DFT-r2SCAN gives EuNpO3 (Pnma) a cohesive energy of 6.45 eV per atom, a calculated density of 9.31 g/cm^3 and a ΔH_f (incl. SOC) of -3.433 eV per atom.

r2SCAN+rVV10 gives C8H10Br2Cl4N6O2Pd (P-1) a 44 component of the elastic stiffness tensor in Voigt notation of 9.3 GPa, a 55 component of the elastic stiffness tensor in Voigt notation of 5.1 GPa, a 66 component of the elastic stiffness tensor in Voigt notation of 9.2 GPa, a 14 component of the elastic stiffness tensor in Voigt notation of 0.8 GPa, a 15 component of the elastic stiffness tensor in Voigt notation of -1.6 GPa and a 16 component of the elastic stiffness tensor in Voigt notation of 0.6 GPa.

r2SCAN+rVV10 gives PdPt3Te8 (C2/m) a Pd 4d orbital occupancy per atom of 9.1, a normalized first moment of the occupied Pd 4d projected density of states about E_F of -3.83 eV, a Pt 5d orbital occupancy per atom of 8.8, a normalized first moment of the occupied Pt 5d projected density of states about E_F of -4.26 eV, a Te 5s orbital occupancy per atom of 1.9 and a normalized first moment of the occupied Te 5s projected density of states about E_F of -11.93 eV.

Experiment gives Co2TiGa (Fm-3m) a formation enthalpy of -216.8 kJ/mol (powder, 298 K, high-temperature direct synthesis calorimetry). DFT-r2SCAN gives Co2TiGa (P4/mmm) an E_form of -0.4 eV per atom.

DFT-r2SCAN predicts that Ti4Ta2C5 (C2/m) has a 44 component of the elastic stiffness tensor in Voigt notation of 190 GPa, a 55 component of the elastic stiffness tensor in Voigt notation of 174 GPa, a 66 component of the elastic stiffness tensor in Voigt notation of 171 GPa, a 15 component of the elastic stiffness tensor in Voigt notation of 6.8 GPa, a 25 component of the elastic stiffness tensor in Voigt notation of 25.3 GPa and a 35 component of the elastic stiffness tensor in Voigt notation of 16.7 GPa.

DFT-r2SCAN predicts that K2Li14Zr3O14 (Immm) has a 11 component of the elastic stiffness tensor in Voigt notation of 202 GPa, a 12 component of the elastic stiffness tensor in Voigt notation of 55.5 GPa, a 13 component of the elastic stiffness tensor in Voigt notation of 61.4 GPa, a 22 component of the elastic stiffness tensor in Voigt notation of 144 GPa, a 23 component of the elastic stiffness tensor in Voigt notation of 39.3 GPa and a 33 component of the elastic stiffness tensor in Voigt notation of 161 GPa.

DFT-r2SCAN predicts that Cs3PaF8 (I4/mmm) has an E_form of -3.6 eV per atom.

DFT-r2SCAN predicts that CaLaMg4Pt2 (Amm2) has a worst-axis ρ_0λ of 36.9 ×10⁻¹⁶ Ω m².

DFT-r2SCAN predicts that Ag3TaI2F6 (C2/m) has a size of the I NMR quadrupolar coupling C_Q of 345 MHz and a highest zero-field quadrupole resonance frequency of the I nuclei of 95.7 MHz.

r2SCAN+U gives Sr6Mn5O15 (R32) a rigidity modulus of 55.0 GPa, an E-modulus of 142 GPa, a ν of 0.29, a calculated density of 5.16 g/cm^3, an inverse volume compressibility of 110 GPa and a universal anisotropy of 0.78.

DFT-r2SCAN predicts that ZrNb2C2 (Immm) has a R(450 nm) of 47 %, a R(550 nm) of 47 %, a R(633 nm) of 48 % and a R(650 nm) of 48 %.

r2SCAN+rVV10 shifted to the HSE06 gap gives Rb3OF (C2/c) a calculated absorption onset energy minus bandgap of 0.20 eV, an energy at which direct absorption first reaches 10 per micrometre of 2.25 eV, a linear absorption coefficient (direct transitions, 589 nm) of 7.6 per μm and a theoretical maximum power conversion efficiency of a 0.5 μm thick solar cell from direct absorption of 24.6 %.